Simulation summary

SevenNet-l3i5 (machine-learned potential) predicts that Ni$_{4}$Ge$_{3}$Si$_{3}$ (#187) has a volume per atom of 14 Å³ per atom. r²SCAN predicts that Ba2HfPbO6 (P4/mmm) (+2.4% uniaxial strain along [001], other dimensions held) has a mean NN distance of 2.285 angstrom, a minimum distance from O to its nearest neighbors of 2.095 angstrom and a longest O–neighbour distance in the first coordination sphere of 2.228 angstrom. MACE-MPA-0 (machine-learned potential) gives Zr$_{2}$SrBaS$_{6}$ (#187) a volume per atom of 26 Å³ per atom. rigid-ion Morse (force field) gives Sn$_{3}$SiO$_{8}$ (#25) a volume per atom of 11 Å³ per atom. GGA-PBE gives fcc Co a density of states within about 0.2 eV of the Fermi energy of 1.183 states/eV per atom, an average electron speed at the Fermi level of 3.708 10⁵ m/s, a spin polarization near the Fermi level of -73.52 %, a G$_{VRH}$ of 103.4 GPa, an E$_{Hill}$ of 267.4 GPa and an elastic stiffness c11 of 296.4 GPa. Experimentally, it has a Young's modulus of 199.7 GPa (β (fcc), 298 K) and a C11 of 225 GPa (298 K). Experimentally, Co (ε, hexagonal, P63/mmc) has a shear modulus of 76 GPa. GGA-PBEsol predicts that AlScIn$_{2}$N$_{4}$ (#160) (+1% biaxial strain in the (0001) plane) has an out-of-plane strain ε$_{⊥}$ for the (0001) orientation of -0.485 %. r²SCAN gives t-HfO$_{2}$ a computed band-gap energy of 5.1 eV. Experimentally, HfO2 (phase not stated) has a band gap of 5.8 eV (approximate). GGA-PBE gives HfZnCu$_{2}$O$_{4}$ (#164) a volume per atom of 13 Å³ per atom. r²SCAN gives V$_{2}$TiZrSi$_{4}$ (#25) a density of states within about 0.2 eV of the Fermi energy of 0.513 states/eV per atom. rev-vdW-DF2 predicts that Al3V3N8 (Pm) has a hole eff. mass (directional harmonic avg.) of 2.623 m0. r2SCAN+rVV10 gives GaBNP (P-6m2) (+0.5% biaxial strain in the (0001) plane) a computed lowest direct band-gap energy E$_{dir}$ of 1.067 eV. MACE-MPA-0 (machine-learned potential) gives WTaTiN$_{3}$ (#6) (at 4.5 GPa) a volume per atom of 10 Å³ per atom. PET-MAD-S 1.6+D3(BJ) (machine-learned potential) predicts that GeSSe (P3m1) has an E$_{form}$ of -0.3 eV/atom. optB88-vdW predicts that GaScO$_{3}$ (#194) (remark: doubtful: it includes the strain energy of another functional's geometry) has an E$_{form}$ of -3.0 eV/atom. PW91 predicts that cubic GeTe (#225) has a volume per atom of 27 Å³ per atom. Measurements on it find a volume of 27.16 Å³/atom (diffraction). r2SCAN0 predicts that AlBiLuScO$_{6}$ (#146) has a computed band-gap energy of 4.7 eV.